crystal & space group & system & observed & theory & remark & average volume per atom [Å³ per atom] \\
\hline
LaTaN2O & Fmm2 & - & - & PBEsol & - & 13.0 \\
Hg3Mn3Se4Te2 & P3m1 & - & - & r2SCAN & not the ground state & 29.6 \\
Sr2SnPbSi & Pm & - & - & HSE06 & - & 31.5 \\
monoclinic As2Se3 & P21/c & - & volume 25.93 Å³/atom (diffraction) & r2SCAN+D3(BJ) & - & 26.2 \\
delafossite PdCoO2 & - & - & - & LDA & - & 9.8 \\
NbV2Al & I4/mmm & - & - & PET-OMat-S (machine-learned potential) & - & 15.3 \\
ordered MgSnP1.5As0.5 & C2 & (001) plane strained biaxially by +0.75% & - & LDA & - & 25.5 \\
WSSe & P3m1 & - & - & r2SCAN+D3(BJ) & - & 19.2 \\
TaRe3S4Se4 & P3m1 & - & - & rVV10 & - & 20.4 \\
LiSe & P-1 & - & - & HSE06 & - & 21.0 \\
Y3LiCu2 & P4/mmm & - & - & r2SCAN & - & 22.4 \\
ordered MgSe0.125S0.125Te0.75 & Pm & uniaxial [010] strain of +1% & - & PBEsol & - & 30.9 \\
Co4Hf3Ga & Im-3m & - & - & MACE-MPA-0 (machine-learned potential) & - & 14.7 \\
VPd2 & Immm & uniaxial [001] strain of -1.6% & unstrained VPd2 (Immm): volume 14.18 Å³/atom (diffraction) & r2SCAN & - & 14.0 \\
ordered Ba0.5Ca0.5MgAu2Sn & C222 & - & - & HSE12s & - & 24.6 \\
SrAg2Se2 & P-3m1 & - & - & LDA & - & 22.8 \\